Computed values

Na2MgSnSSe3 [Cm]; MS0; volume 28.8 Å³ per atom
MnFeCo6 [Cmmm]; PBEsol (remark: doubtful); volume 10.3 Å³ per atom
NbSe2 [P63/mmc], -3% uniaxial strain along [1-100]; r²SCAN+D3(BJ); volume 21.3 Å³ per atom [measured: unstrained NbSe2 (P-6m2): volume = 21.56 Å³/atom (diffraction)]
Zn8S5Se2Te [P3m1], -0.75% biaxial strain in the (0001) plane; PET-OMAD-S (machine-learned potential); volume 20.8 Å³ per atom
Ti3Ru [P4/mmm]; PET-OMat-S (machine-learned potential); volume 15.9 Å³ per atom
MgBi2O6 [P-42_1m]; r²SCAN; volume 13.1 Å³ per atom
C10H24Cu2N4O8 [P-1], at a pressure of 2 GPa; LDA (remark: not the ground state; doubtful); volume 7.1 Å³ per atom [measured: C10H24Cu2N4O8 (P-1) at ambient pressure: volume = 8.57 Å³/atom (123 K, diffraction)]
BaPb [P63/mmc]; PBEsol; volume 43.8 Å³ per atom
ordered Si0.5Ge0.375Sn0.125 [Amm2], at a pressure of 2 GPa; GFN1-xTB (tight binding); volume 23.3 Å³ per atom
CoPtNi5 [R3m]; PBEsol; volume 11.3 Å³ per atom
Mg2Sn4CN [P-3m1]; PBEsol; volume 19.0 Å³ per atom
In2Ge [Fm-3m]; vdW-DF-cx; volume 26.9 Å³ per atom